First-principles data

AlSb / r2SCAN meta-GGA / cell volume per atom: 29 Å^3/atom [observed: volume = 28.86 Å³/atom (diffraction)]
MnTe (P4/nmm) / r2SCAN+rVV10 / cell volume per atom: 29 Å^3/atom [observed: MnTe (P63/mmc): volume = 24.89 Å³/atom (diffraction)]
Nb4CP3 (P63/mmc) / DFT (PBEsol) / cell volume per atom: 14 Å^3/atom
La2YTa2SbO12 (C2/c) / HSEsol / cell volume per atom: 13 Å^3/atom
Nd2(XeF2)5(AsF6)6 (C2/m) / r2SCAN+rVV10 / cell volume per atom: 16 Å^3/atom
Cs2NaZrTeI5 (I4) / r2SCAN+rVV10 / cell volume per atom: 42 Å^3/atom
MgFe2PdO6 (R3) / r2SCAN+U / cell volume per atom: 10 Å^3/atom
Cu3VSeS3 (Cmc21) / r2SCAN+rVV10 / cell volume per atom: 20 Å^3/atom
PdCd (P4/mmm) / r2SCAN meta-GGA / cell volume per atom: 17 Å^3/atom [observed: volume = 16.64 Å³/atom (diffraction)]
WTe2 (Pnma) / r2SCAN+rVV10 / cell volume per atom: 26 Å^3/atom
NbO2 (C2/m) / r2SCAN+rVV10 / cell volume per atom: 11 Å^3/atom [observed: NbO2 (I41/a): volume = 11.59 Å³/atom (diffraction)]
Cs4BeBiSb (R3m) / r2SCAN+rVV10 / cell volume per atom: 50 Å^3/atom
Ta3NbTc4 (Im-3m) / r2SCAN meta-GGA / cell volume per atom: 16 Å^3/atom
Ti3Mo (Immm) / r2SCAN meta-GGA / cell volume per atom: 17 Å^3/atom
AlIr5V6O24 (Imm2) / r2SCAN+U / cell volume per atom: 12 Å^3/atom
Mn5Sc2S8 (I4/mmm) / r2SCAN meta-GGA / cell volume per atom: 18 Å^3/atom
SrCdInSbO6 (R3) / HSE06 hybrid DFT / cell volume per atom: 14 Å^3/atom
KGeNbO5 (Pnma) / r2SCAN+rVV10 / cell volume per atom: 13 Å^3/atom
TiMoC2 (I41/amd) / DFT (PBEsol) / cell volume per atom: 10 Å^3/atom
RhVO4 (Cm), spin polarization neglected / r2SCAN+U / cell volume per atom: 10 Å^3/atom
LiCa2Ge6 (Amm2) / r2SCAN meta-GGA / cell volume per atom: 21 Å^3/atom
Rb3Au3Zn4 (P21/m) / r2SCAN meta-GGA / cell volume per atom: 30 Å^3/atom
Cs2(NO3)Br (Pnma) / r2SCAN+rVV10 / cell volume per atom: 25 Å^3/atom
moncheite (PtTe2) / r2SCAN+D4 / cell volume per atom: 25 Å^3/atom [observed: volume = 24.43 Å³/atom (diffraction)]
LiAlC (Pnma) / r2SCAN meta-GGA / cell volume per atom: 10 Å^3/atom
Sn4WO11 (P-1) / r2SCAN meta-GGA / cell volume per atom: 12 Å^3/atom
Ba2CeO4 (P-62m) / r2SCAN meta-GGA / cell volume per atom: 18 Å^3/atom
Hf4TiSn3O16 (P2) / r2SCAN meta-GGA / cell volume per atom: 12 Å^3/atom
fluorite-type PtGa2 (Fm-3m) / r2SCAN meta-GGA / cell volume per atom: 17 Å^3/atom [observed: volume = 17.21 Å³/atom (diffraction)]
Mg2Si5As8 (P-42m) / r2SCAN meta-GGA / cell volume per atom: 23 Å^3/atom
CaY4As4Te (I4/m) / r2SCAN meta-GGA / cell volume per atom: 26 Å^3/atom
CuMgAuGeTe4 (I-4) / HSE06+D3 / cell volume per atom: 28 Å^3/atom